Computed values

PET-MAD-S 1.6 (machine-learned potential) gives the V-Ir-Zn compound VIr2Zn [P4/mmm, #123] (under 8 GPa) a min. optical phonon freq. at Γ (imag. as negative) of 97.80 1/cm.
rSCAN gives B4PAsSb2 [Pmm2, #25] a reciprocal of the direction-averaged inverse hole effective mass of 0.225 m0.
In the lab, Cd0.2Zn0.8Se (alloy, zincblende, F-43m) shows a band gap of 2.37 eV (film, 300 K, spectroscopic ellipsometry). r²SCAN+D3(BJ) predicts that CdZn4Se5 [R3m] (-1.5% biaxial strain in the (0001) plane) has a theoretical band gap of 1.41 eV.
DFT-PBEsol predicts that MoN2 (molybdenum nitride) [P-6m2, #187] ((0001)-plane biaxial strain: +0.75%) has a theoretical lowest direct band-gap energy E_dir of 1.219 eV.
SOGGA gives 1T-TaSe2 a N(E) within ~0.4 eV of EF of 0.495 states/eV per atom.
DFT-r2SCAN gives CaAgZnSi2 (calcium silver zinc silicide) [I-4m2, #119] ((001)-plane biaxial strain: +3%) a min. optical phonon freq. at Γ (imag. as negative) of 71.15 1/cm.
optPBE-vdW gives KBaAs (potassium barium arsenide) [P63/mmc, #194] a reciprocal of the direction-averaged inverse hole effective mass of 0.203 m0.
SevenNet-l3i5 (machine-learned potential) predicts that the Ba-Pt-Zn compound BaPtZn [P63/mmc, #194] has a V/N of 26.7 A^3/atom.
DFT-PBEsol gives YGaAlN3 (yttrium gallium aluminum nitride) [P63mc, #186] (remark: without LO-TO splitting) a highest Γ-point phonon frequency of 749 1/cm.
MS-B86bl predicts that the Hf-Ti-Al compound HfTiAl4 [F-43m, #216] has a theoretical band gap of 0.00 eV.
DFT-PBEsol gives the Ti-Mn-Al compound TiMnAl2 [P4/mmm, #123] a V/N of 14.2 A^3/atom.
r²SCAN+SOC gives MgFePt2 [P4/mmm] (+1% biaxial strain in the (001) plane, other dimensions held) a N(E) within ~0.2 eV of EF of 0.531 states/eV per atom, a maximum spin magnetic moment on a single atom of 3.372 μB and a maximum absolute local orbital moment of 0.059 μB.
DFT-r2SCAN gives BeCd4SSe4 [Imm2, #44] a CBM effective mass of 0.14 m0.
DFT-r2SCAN gives NaYIn2Br6 (sodium yttrium indium bromide) [R3, #146] (applied [0001]–[11-20] shear of +5.4%) an avg. NN distance rNN of 2.888 Å, a minimum first-shell coordination distance d_min of Br of 2.766 Å and a maximum first-shell bond length around bromine of 3.491 Å.
In experiments on MgGa2O4 (alloy, Fd-3m), the highest zone-centre phonon is 752.2 cm⁻¹ (Raman). DFT-r2SCAN predicts that MgGa2O4 (magnesium gallium oxide) [R3m, #160] (remark: without LO-TO splitting) has a highest Γ-point phonon frequency of 721 1/cm.
PBEsol+SOC predicts that inverse Heusler Fe2NiGa (using the Fe2NiSi cell parameters) has a theoretical band gap of 0.00 eV.
r²SCAN+D3(BJ) predicts that Sn3GeS2Se6 [P3m1, #156] (+2.4% [1-100] uniaxial strain, lateral dimensions fixed) (remark: without LO-TO splitting) has a highest Γ-point phonon frequency of 324 1/cm.
DFT (LDA) gives CS2 [Cmce, #64] (under 1.5 GPa) a V/N of 18.9 A^3/atom.
DFT (LDA) gives Sc3As2S [P-3m1] (+3.6% biaxial strain in the (0001) plane, other dimensions held) a theoretical band gap of 0.00 eV.
DFT-PBEsol gives PtPbBiO6 (platinum lead bismuth oxide) [P312, #149] a theoretical band gap of 0.00 eV.
SevenNet-l3i5 (machine-learned potential) predicts that the V-Au compound VAu3 [Pm-3m, #221] has a B0 of 117 GPa.
DFT-HSE06 predicts that SnPb3Ge4 (tin lead germanide) [P3m1, #156] has a V/N of 30.9 A^3/atom.
vdW-DF3-opt1 predicts that PdO2 (palladium oxide) [P-3m1, #164] has a B0 of 80 GPa.
DFT-r2SCAN predicts that Sn4SSe3 [R-3m, #166] (-3.6% [1-100] uniaxial strain, lateral dimensions fixed) has a min. optical phonon freq. at Γ (imag. as negative) of -42.25 1/cm.
DFT-r2SCAN gives CaCuAs (calcium copper arsenide) [P63/mmc, #194] (remark: doubtful: the gap is so narrow that the bands may be crossed or inverted) a theoretical lowest direct band-gap energy E_dir of 0.885 eV.
PET-OMAD-S (machine-learned potential) predicts that the Nb-W-Mo compound NbW2Mo [F-43m, #216] has a B0 of 251 GPa.
PET-OMAD-S (machine-learned potential) predicts that ScTaO4 (scandium tantalum oxide) [I-4m2, #119] (under uniaxial strain of -0.75% in the [001] direction) (remark: without LO-TO splitting) has a highest Γ-point phonon frequency of 669 1/cm.
DFT-r2SCAN predicts that Ti6AlSb2 (titanium aluminum antimonide) [P-62m, #189] has a N(E) within ~0.2 eV of EF of 0.431 states/eV per atom.
DFT-r2SCAN predicts that BeHgS2 (beryllium mercury sulfide) [Pmc21, #26] has a CBM effective mass of 0.21 m0.
DFT-r2SCAN gives Au2Ge2BiSb [Pm, #6] (under uniaxial strain of +0.5% in the [001] direction) (remark: doubtful: the k-mesh, or the interpolation on it, may be too coarse) a lattice parameter b of 4.023 Å and a c of 6.780 Å.
HSE06+D3(BJ) predicts that Sc2Te2S [R-3m, #166] has a V/N of 24.1 A^3/atom.
DFT-r2SCAN gives HfGe3O8 [Pm, #6] a min. optical phonon freq. at Γ (imag. as negative) of 82.56 1/cm, an ε∞ (isotropic average) of 3.338 and a static refractive index n(0) averaged over directions of 1.827.